Calculated properties

When MgGa2SnN4 (I-42m) is calculated with GGA-PBEsol, the electron effective mass is 0.13 m0.

In the lab, MoP (P-6m2) shows a highest zone-centre phonon of 409 cm⁻¹ (single crystal, Raman at room temperature). When MoP (P-6m2) is calculated with PET-OMAD-S (machine-learned potential) (remark: without LO-TO splitting), the maximum zone-center phonon frequency (no LO-TO splitting) is 401 1/cm.

We ran GGA-PBEsol on ScHfZnSn (P4mm) and found that its volume is 20 Å³/atom.

We ran r²SCAN on LaPt2Zn2 (P4/mmm) and found that its density of electronic states g(E) within roughly 0.2 eV on either side of the Fermi level is 0.446 states/eV per atom, its unscreened plasma energy averaged over polarisation directions is 5.253 eV, its Drude ħω_p (ab-plane component) is 5.877 eV, its Drude plasma energy ħω_p along the c axis is 3.702 eV, its ρ0λ averaged over transport directions is 12.57 10⁻¹⁶ Ω m² and its product of resistivity and electron mean free path in the ab plane is 10.15 10⁻¹⁶ Ω m².

When ZrSnPtS6 (P3m1) ([1-100], [0001] shear strain component = +2.25%) is calculated with DD-r2SCANH, the calculated energy band gap is 1.4 eV.

When Rb5HBr3F (Cm) (cell parameters taken from Cs5HBr3F) is calculated with GGA-PBEsol, the min. optical phonon freq. at Γ (imag. as negative) is -65.26 1/cm, the relative permittivity εr (electronic contribution, averaged over directions) is 2.419 and the directionally averaged long-wavelength refractive index is 1.555.

When ScAl2N3 (P-6m2) (+1.5% uniaxial deformation along [1-100]) is calculated with DSH, the calculated smallest valence-to-conduction band gap at the same k-point is 4.013 eV.

When BaMg5P4 (P-3m1) (+2.25% uniaxial strain along [1-100], other dimensions held) is calculated with r²SCAN, the mean nearest-neighbor separation is 2.691 Å, the shortest P–neighbor distance in the first coordination shell is 2.593 Å and the maximum first-shell bond length around phosphorus is 2.982 Å.

We ran SevenNet-0 (machine-learned potential) on Pd3Cu2Ag (P-3m1) and found that its Voigt–Reuss–Hill shear modulus is 20.66 GPa, its polycrystalline Young's modulus (Hill) is 59.14 GPa, its max. Γ phonon freq. (computed cell) is 204.4 1/cm, its enthalpy of mixing ΔH_mix from the Pm-3m end members PdCu and PdAg is 37.67 meV per atom, its isotropic Poisson ratio (VRH) is 0.431 and its speed of sound (longitudinal, polycrystalline) is 4.070 km s⁻¹.

We ran vdW-DF-cx on CaZn2In (P4/mmm) (cell parameters taken from CaAu2In) and found that its min. optical phonon freq. at Γ (imag. as negative) is 58.66 1/cm.

When CaAl2O4 (monocalcium aluminate) (P6_322) is calculated with r²SCAN, the electron effective mass is 0.46 m0.

When Ti2MoAl2 (C2/m) is calculated with AM05, the volume is 16 Å³/atom.

When LaMnSbO6 (P312) is calculated with PBEsol+DMFT, the maximum long-time d-shell magnetic moment in the paramagnetic phase is 2.962 Bohr magnetons and the largest equal-time local magnetic moment of any d shell is 3.162 Bohr magnetons.

We ran HSE12s on IrAgCu3 (Cm) (+3.6% biaxial strain in the (001) plane) and found that its volume is 14 Å³/atom.

When RuGe (Pm-3m) is calculated with rSCAN, the volume is 14 Å³/atom.

When Sc2TiB6 (P6/mmm) is calculated with PET-OMAD-S (machine-learned potential) (remark: without LO-TO splitting), the maximum zone-center phonon frequency (no LO-TO splitting) is 852 1/cm.